{"compound": "YOCl", "space_group": "R-3m", "method": "vdW-DF3-opt2", "average volume per atom [Å³ per atom]": 19.0, "measured": "YOCl (P4/nmm): volume = 16.75 Å³/atom (diffraction)"}
{"compound": "Ta2W", "space_group": "I4/mmm", "system": "no spin", "method": "DFT (r2SCAN)", "average volume per atom [Å³ per atom]": 17.3}
{"compound": "Sr2SiO4", "space_group": "Fd-3m", "method": "DFT (r2SCAN)", "average volume per atom [Å³ per atom]": 14.0}
{"compound": "CoV2O5F2", "space_group": "Pnc2", "method": "r2SCAN+U", "average volume per atom [Å³ per atom]": 13.5}
{"compound": "NaPo", "space_group": "P63/mmc", "method": "r2SCAN+rVV10", "average volume per atom [Å³ per atom]": 33.7}
{"compound": "mercury dibromide", "space_group": "Pnma", "method": "r2SCAN+rVV10", "average volume per atom [Å³ per atom]": 31.1, "measured": "HgBr2 (Cmc21): volume = 32.73 Å³/atom (diffraction)"}
{"compound": "SrCaCdSb2", "space_group": "Cmc21", "method": "r2SCAN+rVV10", "average volume per atom [Å³ per atom]": 30.9}
{"compound": "ordered W0.5Mo0.5SeI", "space_group": "Imm2", "method": "DFT (r2SCAN)", "average volume per atom [Å³ per atom]": 24.8}
{"compound": "Ti8P15", "space_group": "Pm", "method": "DFT (r2SCAN)", "average volume per atom [Å³ per atom]": 14.6}
{"compound": "Rb3Li2CrTe4", "space_group": "P21/m", "method": "DFT (r2SCAN)", "average volume per atom [Å³ per atom]": 33.2}
{"compound": "BaFe2Te4", "space_group": "I4/m", "method": "r2SCAN+rVV10", "average volume per atom [Å³ per atom]": 30.9}
{"compound": "RbTlPbS2", "space_group": "P21/m", "method": "r2SCAN+rVV10", "average volume per atom [Å³ per atom]": 30.7}